Computed values

compound	space group	case	method	remark	result	measured
AgCd	Pm3̄m, #221	-	PET-OMAD-S (machine-learned potential)	-	atomic volume 18.1 A^3/atom	volume 18.46 Å³/atom (diffraction)
Ga₅AlP₄As₂	Cm, #8	-4.5% biaxial strain in the (100) plane	DFT (PBEsol)	-	computed min. direct gap 1.158 eV	-
ordered Mg₀.₅Zn₀.₅SiO₃	Cm, #8	+1% biaxial strain in the (100) plane	DFT (PBEsol)	-	a 12.58 Å; lattice parameter b 2.927 Å; cell length c 5.665 Å; density ρ 3.917 g/cm^3; mean nearest-neighbor separation 1.712 Å; shortest bond length from Mg to its first coordination sphere 1.995 Å	-
ordered Cd₀.₅Hg₀.₅Se₀.₅Te₀.₅	P3m1, #156	-3% biaxial strain in the (0001) plane	PBE+D3(BJ)	-	E(ε) − E(0) 13.10 meV atom⁻¹; ⟨σ_∥⟩ (tension positive) -2.199 GPa	-
ScGaN2	R-3m	-	PET-MAD-S 1.6 (machine-learned potential)	-	G_VRH 111.6 GPa; Young's modulus E in the Hill approximation 287.9 GPa; single-crystal elastic constant C11 445.7 GPa; single-crystal elastic constant C12 145.5 GPa; single-crystal elastic constant C13 107.3 GPa; single-crystal elastic constant C33 441.1 GPa	-
TaMo₃S₈	P6̄m2, #187	-	GFN1-xTB (tight binding)	-	single-crystal elastic constant C33 86.58 GPa; single-crystal elastic constant C44 6.51 GPa; Poisson's ratio (Voigt–Reuss–Hill average) 0.312	-
MoAsBr	R3m	-	DFT-LDA	-	electron effective mass 0.42 m_e	-
Mo₃ReS₄Se₄	Pm, #6	+2.4% biaxial strain in the (001) plane	r2SCAN+D3(BJ)	-	a 5.733 Å; lattice parameter b 3.300 Å; cell length c 12.55 Å; density ρ 6.422 g/cm^3; mean nearest-neighbor separation 2.440 Å; shortest bond length from Mo to its first coordination sphere 2.397 Å	-
BAlPSb	Pmm2, #25	-	DFT (PBE)	-	lattice parameter b 3.851 Å; cell length c 5.690 Å; density ρ 4.074 g/cm^3; mean nearest-neighbor separation 2.206 Å	-
Si5Ge3Sn2	R3m	-	DFT-LDA	-	elastic Debye temperature θ_D 337.0 K	-
PbGe5C6	P3m1	-	PBE0@PBE	-	computed bandgap energy 2.41 eV	-
B2NP	R3m	+2% biaxial strain in the (0001) plane	DFT (PBE)	-	lowest Γ-point phonon frequency excluding acoustic modes (imaginary reported as negative) 294.6 cm⁻¹	-
tungsten telluride	-	nanosheet, -1% biaxial strain in its plane	DFT (PBEsol)	-	mean density of states in a window of roughly ±0.2 eV centred on E_F 0.178 states/eV per atom; E(ε) − E(0) 3.338 meV atom⁻¹; avg. in-plane σ_2D (tension > 0) -1.467 N/m	-
WFe	Cmmm, #65	-3.6% biaxial strain in the (001) plane	EAM (force field)	-	E(ε) − E(0) 62.50 meV atom⁻¹; ⟨σ_∥⟩ (tension positive) -20.98 GPa	-
silicon carbide	P6̄m2, #187	-	DFT-LDA	-	compression modulus 207 GPa	SiC (cubic, F-43m): bulk modulus 210 GPa (polycrystal, 293 K)
L10 NiCu	-	-	DFT (PBEsol)	-	average v_F 2.791 10⁵ m/s	-
CsCl-type VFe	-	-	DFT (PBE)	-	atomic volume 11.9 A^3/atom	volume 12.32 Å³/atom (diffraction)
SnSb2Se2Te2	R-3m	-0.8% biaxial strain in the (0001) plane	r2SCAN meta-GGA	-	mean density of states in a window of roughly ±0.2 eV centred on E_F 0.269 states/eV per atom; E(ε) − E(0) 0.738 meV atom⁻¹; ⟨σ_∥⟩ (tension positive) -0.525 GPa	-
Co₃GeSi₄	R3, #146	-	r2SCAN+rVV10	-	formation enthalpy 0.10 eV/atom	-
PbSi₃	R3m, #160	-	DFT (PBEsol)	-	density ρ 4.983 g/cm^3; mean nearest-neighbor separation 2.426 Å; a 4.077 Å; cell length c 20.24 Å; mean distance between the lead site and the 4 closest atoms 2.603 Å	-
Hf₃Sn₃N₈	P6̄, #174	at 10 GPa	DFT (PBE)	-	computed min. direct gap 0.998 eV	-
B20 ruthenium monosilicide	-	+3% biaxial strain in the (001) plane	PET-MAD-S 1.6 (machine-learned potential)	without LO-TO splitting	highest Γ-point phonon frequency 399 cm⁻¹	-
ZrTi2N2O	I4mm	+0.5% biaxial strain in the (100) plane	MACE-MPA-0 (machine-learned potential)	-	E(ε) − E(0) 0.576 meV atom⁻¹; ⟨σ_∥⟩ (tension positive) 1.700 GPa	-
austenite (iron)	-	-	DFT (PBE)	not the ground state	atomic volume 10.5 A^3/atom	volume 11.58 Å³/atom (diffraction)